- SnNiPF (space group P4/mmm, #123): TPSS net spin moment 0.20 Bohr magnetons per atom
- Co5MnO12 (space group C2/m, #12): hybrid DFT (HSE06) net spin moment 0.44 Bohr magnetons per atom
- L10 FePt, +1% biaxial strain in the (001) plane, other dimensions held: DFT-LDA net spin moment 1.54 Bohr magnetons per atom; vs lab value: unstrained FePt (P4/mmm): net moment = 1.7 μB/atom
- Mg2FeClBr5 (space group P3m1, #156): hybrid DFT (HSE06) net spin moment 0.44 Bohr magnetons per atom
- Cu2SnGeO6 (space group R3): AM05+U net spin moment 0.20 Bohr magnetons per atom
- CuF2, sheet, on the lattice of AgF2: rSCAN net spin moment 0.33 Bohr magnetons per atom
- SrInCrF6 (space group P-31c, #163): DFT (r2SCAN) net spin moment 0.33 Bohr magnetons per atom
- CrMnSTe (space group P3m1, #156): DFT (PBEsol) net spin moment 0.23 Bohr magnetons per atom
- Ta3VS8 (space group P3m1): PBE+D3(BJ) net spin moment 0.07 Bohr magnetons per atom
- TaVSe5 (space group I4mm, #107), at 4.5 GPa: PW91 net spin moment 0.01 Bohr magnetons per atom
- C14 ScFe2, spins alternating (11-20) planes: DFT (PBEsol) (remark: doubtful) net spin moment 0.12 Bohr magnetons per atom; vs lab value: ScFe2 (P63/mmc): net moment = 0.773 μB/atom (at 4 K, from magnetisation isotherms, on a powder)
- Re3Co3Pt2 (space group P-6m2, #187), +2.25% shear strain between [11-20] and [0001]: DFT (PBEsol) net spin moment 0.32 Bohr magnetons per atom
- Mn2CrO4 (space group C2/c, #15): vdW-DF-cx net spin moment 0.28 Bohr magnetons per atom; vs lab value: Mn2CrO4 (spinel): saturation moment per atom = 0.154 μB
- La2NiSnO6 (space group P21/c, #14), spins ferromagnetic: DFT (PBE) net spin moment 0.20 Bohr magnetons per atom
- LiNiMnO4 (space group Imma, #74): PBE+U net spin moment 0.57 Bohr magnetons per atom
- Fe2CoPd (space group Cmmm, #65), +2% biaxial strain in the (010) plane, other dimensions held: DFT (PBEsol) net spin moment 1.88 Bohr magnetons per atom
- RhCo2 (space group P-6m2, #187), -2% uniaxial strain along [0001]: DFT (PBE) net spin moment 1.35 Bohr magnetons per atom
- CoAuSn4 (space group C2/m, #12): rev-vdW-DF2 net spin moment 0.09 Bohr magnetons per atom
- FeB (space group Pnma, #62), spins ferromagnetic: DFT (r2SCAN) net spin moment 0.89 Bohr magnetons per atom; vs lab value: FeB (FeB type, Pnma): saturation moment per atom = 0.56 μB (bulk magnetic measurements)
- CoCu2 (space group I4/mmm, #139), +2% biaxial strain in the (110) plane: DFT (PBEsol) net spin moment 0.53 Bohr magnetons per atom
- Zr2Fe3Ge (space group P63/mmc, #194), -3.6% biaxial strain in the (0001) plane: DFT (r2SCAN) net spin moment 0.71 Bohr magnetons per atom
- BaMnPBi (space group I4/mmm, #139): DFT (PBE) (remark: not the ground state) net spin moment 0.93 Bohr magnetons per atom
- La2MoN2O2 (space group P-6m2, #187), at 10 GPa: LAK net spin moment 0.18 Bohr magnetons per atom
- CoNiO4, sheet, +1% uniaxial strain along a shortest lattice vector: WC net spin moment 0.16 Bohr magnetons per atom